DFT results

RhIn (space group P6/mmm) by a learned potential, on a structure that the potential relaxed and DFT didn't → V_MLIP (MLIP-relaxed geometry, not DFT-relaxed) 19.23 A^3/atom, MLIP formation energy (MLIP-relaxed structure, no DFT relaxation) -0.340 eV atom⁻¹, ML-potential decomposition energy (negative if stable, structure relaxed by the potential and not by DFT) 203 meV per atom [lab value: RhIn (Pm-3m): volume = 16.32 Å³/atom (diffraction)]
cubic Hf2 Ir1 Zn1 (space group Fm-3m) by a learned potential, on a structure that the potential relaxed and DFT didn't → V_MLIP (MLIP-relaxed geometry, not DFT-relaxed) 17.62 A^3/atom, MLIP formation energy (MLIP-relaxed structure, no DFT relaxation) -0.563 eV atom⁻¹, ML-potential decomposition energy (negative if stable, structure relaxed by the potential and not by DFT) 70 meV per atom
Pd3In2 (space group R-3m) by a learned potential, on a structure that the potential relaxed and DFT didn't → V_MLIP (MLIP-relaxed geometry, not DFT-relaxed) 18.08 A^3/atom, MLIP formation energy (MLIP-relaxed structure, no DFT relaxation) -0.565 eV atom⁻¹, ML-potential decomposition energy (negative if stable, structure relaxed by the potential and not by DFT) 71 meV per atom
orthorhombic In1 Pt4 Sn1 (space group Amm2) by a learned potential, on a structure that the potential relaxed and DFT didn't → V_MLIP (MLIP-relaxed geometry, not DFT-relaxed) 16.37 A^3/atom, MLIP formation energy (MLIP-relaxed structure, no DFT relaxation) -0.404 eV atom⁻¹, ML-potential decomposition energy (negative if stable, structure relaxed by the potential and not by DFT) 76 meV per atom
TaAl (space group R-3m) by a learned potential, on a structure that the potential relaxed and DFT didn't → V_MLIP (MLIP-relaxed geometry, not DFT-relaxed) 16.16 A^3/atom, MLIP formation energy (MLIP-relaxed structure, no DFT relaxation) -0.263 eV atom⁻¹, ML-potential decomposition energy (negative if stable, structure relaxed by the potential and not by DFT) 38 meV per atom [lab value: TaAl (phase not stated): formation enthalpy = -19.2 kcal/mol (298 K)]
tetragonal Al1 Mo8 Zn1 (space group P4/nmm) by a learned potential, on a structure that the potential relaxed and DFT didn't → V_MLIP (MLIP-relaxed geometry, not DFT-relaxed) 15.27 A^3/atom, MLIP formation energy (MLIP-relaxed structure, no DFT relaxation) 0.096 eV atom⁻¹, ML-potential decomposition energy (negative if stable, structure relaxed by the potential and not by DFT) 192 meV per atom
Ta2Ni3P (space group P63/mmc) by a learned potential, on a structure that the potential relaxed and DFT didn't → V_MLIP (MLIP-relaxed geometry, not DFT-relaxed) 12.57 A^3/atom, MLIP formation energy (MLIP-relaxed structure, no DFT relaxation) -0.460 eV atom⁻¹, ML-potential decomposition energy (negative if stable, structure relaxed by the potential and not by DFT) 155 meV per atom
rhombohedral Hf1 In1 S2 (space group R-3m) by a learned potential, on a structure that the potential relaxed and DFT didn't → V_MLIP (MLIP-relaxed geometry, not DFT-relaxed) 22.94 A^3/atom, MLIP formation energy (MLIP-relaxed structure, no DFT relaxation) -1.275 eV atom⁻¹, ML-potential decomposition energy (negative if stable, structure relaxed by the potential and not by DFT) 73 meV per atom